Computed values

1. Hf2(CN2)F6 in P42/mcm: r²SCANh static dielectric constant 14.2
2. Rb2PtF6 in P-3m1: r²SCAN0 static dielectric constant 5.5
3. KNa11Al4F24 in R3: r2SCAN meta-GGA static dielectric constant 7.2
4. inverse trirutile V2WO6: r²SCAN+U, with HSE06's ε∞ static dielectric constant 200.0
5. AlN in P3m1: r2SCAN meta-GGA static dielectric constant 8.1; vs experiment: AlN (wurtzite, P63mc): static permittivity 9 (at 1 MHz)
6. Hf9Ti2Sn5O32 in P2: r2SCAN meta-GGA static dielectric constant 20.6
7. Na10Cu5Ti4SnO20 in C2/m: r²SCAN+U, with HSE06's ε∞ static dielectric constant 23.5
8. InNbO3 in R3m: r2SCAN meta-GGA static dielectric constant 53.0
9. chalcopyrite AgGaS2: r²SCANh static dielectric constant 8.5; vs experiment: static permittivity 8.41 (average over crystal directions)
10. delafossite LuAgO2: r²SCANh static dielectric constant 9.8
11. La2YTa2SbO12 in C2/c: HSEsol static dielectric constant 17.0
12. BaHf(BO3)2 in R-3: r²SCAN0 static dielectric constant 11.9